compound	space group	case	theory	remark	result	experiment
Hf4TeS	P-6m2	P-6m2 order with 50% unlike pairs	r2SCAN	-	calculated band gap 0.0 eV	-
Au2CsP	No. 141	-	HSE06	doubtful: it includes the strain energy of another functional's geometry	energy of formation -0.5 eV/atom	-
CrW2Te4Se2	No. 156	-	BLYP	-	density of states within about 0.2 eV of the Fermi level 0.344 states/eV per atom; spin polarisation near the Fermi level 61.82 %; largest spin moment on one atom 2.593 μB	-
PtSrCl6	No. 166	-	PET-OMat-S+D3(BJ) (machine-learned potential)	without LO-TO splitting	top optical phonon 347 cm-1	-
Ti4ZnCaO8	No. 38	-	HSE06	doubtful	calculated smallest direct gap 1.023 eV	-
ordered AgBS1.5Se0.5	No. 5	C2 site ordering, fraction of unlike pairs = 54%	RPA@r²SCAN	doubtful: a label or description may not fit the structure that was computed	energy relative to the C2 order with 46% unlike pairs -0.168 meV/atom	-
SRO	No. 74	-	r2SCAN	-	lattice constant a 5.535 Å; lattice constant b 7.825 Å; lattice constant c 5.630 Å; density 6.447 g/cm³; mean distance to the nearest neighbour 2.088 Å; shortest distance from Ru to its first shell of neighbours 1.987 Å	SrRuO3 (orthorhombic, Pnma): density 6.484 g/cm³
Al5PdY	No. 123	-	PBEsol	-	elastic constant C33 195.8 GPa; elastic constant C44 59.19 GPa; Poisson's ratio (Hill average) 0.227; longitudinal speed of sound in a polycrystal 6.450 km/s; transverse speed of sound in a polycrystal 3.832 km/s; elastic Debye temperature 482.2 K	-
Co4VHf3	No. 123	ε_biax = +2% in the (001) plane	r2SCAN	-	net moment 0.6 μB/atom	-
Cs2HfO3	Cmcm	-	LDA	doubtful: it includes the strain energy of another functional's geometry	energy of formation -2.8 eV/atom	-
GaMnAg2Se4	No. 5	-	r2SCAN	-	calculated band gap 0.0 eV	-
Al6Mn2YLa	No. 225	-	PBEsol	-	energy of formation -0.3 eV/atom	-
NaNCO	No. 63	-	GW (G0W0@r²SCAN)	-	calculated smallest direct gap 8.387 eV	-
ordered Sc0.4In0.4Al0.2N	No. 166	R-3m site ordering, fraction of unlike pairs = 0%	r2SCAN	-	volume 11 Å³/atom	-
WTaSSe3	No. 164	-	rVV10	-	lowest optical phonon at the zone centre (negative if imaginary) 12.60 cm⁻¹	-
Ag3ClI2	No. 44	-	DD-r²SCANH	-	calculated smallest direct gap 2.913 eV	-
Ga6InAs3Sb4	No. 160	ε_biax = -2% in the (0001) plane	SevenNet-l3i5+D3(BJ) (machine-learned potential)	-	volume 26 Å³/atom	-
C6H16Al2Cl4N2	No. 2	-	HISS	-	calculated band gap 7.7 eV	-
copper germanide	No. 194	-	MVS	-	density of states within about 0.2 eV of the Fermi level 0.249 states/eV per atom	-
bcc niobium	-	ε_biax = +1.6% in the (110) plane	HISS+SOC	-	density of states within about 0.2 eV of the Fermi level 1.231 states/eV per atom; mean Fermi velocity 6.528 10⁵ m/s; energy relative to the unstrained cell 4.044 meV/atom; mean in-plane stress, positive in tension 0.294 GPa	-
Sc3N	No. 167	-	r2SCAN	-	lattice constant a 5.669 Å; lattice constant c 15.71 Å; density 3.391 g/cm³; mean distance to the nearest neighbour 2.252 Å; shortest distance from N to its first shell of neighbours 2.252 Å; longest distance from N to its first shell of neighbours 2.252 Å	-
K2HfBr5I	I4mm	on the lattice of Tl2HfBr5I	M11	-	calculated smallest direct gap 8.723 eV; median energy of the optical transitions 14.17 eV	-
AgPt5	No. 123	ε_biax = +1.6% in the (100) plane	rSCAN	-	density of states within about 0.2 eV of the Fermi level 1.355 states/eV per atom	-
gray arsenic	No. 166	ε_biax = +1.2% in the (0001) plane	PBEsol+D3(BJ)	-	volume 20 Å³/atom	unstrained As (R-3m): volume 21.53 Å³/atom (diffraction)
tetragonal barium tungstate	-	-2.25% (001) biaxial strain, out-of-plane dimension fixed	r2SCAN	-	calculated smallest direct gap 5.223 eV	-
V4Se7S	P3m1	spins ferromagnetic	r²SCAN+D3(BJ)	-	lattice constant a 6.793 Å; lattice constant c 5.961 Å; density 5.497 g/cm³; mean distance to the nearest neighbour 2.410 Å	-
InScY2Na4S8	No. 12	ε_biax = +1% in the (100) plane	PET-OMat-S+D3(BJ) (machine-learned potential)	-	volume 21 Å³/atom	-
CoSc2As	No. 38	-	HSE06	-	lowest optical phonon at the zone centre (negative if imaginary) 121.9 cm⁻¹	-
PbBaTeO6	No. 149	-	TASK	-	mean electron mass 0.65 m_e	-
SnIn2S4	No. 63	-	r2SCAN	-	hole mass (harmonic mean over directions) 0.376 m_e	-
FeRhPd2	P4/mmm	spins up-up-down	PBEsol	-	mean distance to the nearest neighbour 2.668 Å	-
Pt2SnS4Se2	No. 156	ε_biax = +1.5% in the (0001) plane	HSE06+D3	-	volume 21 Å³/atom	-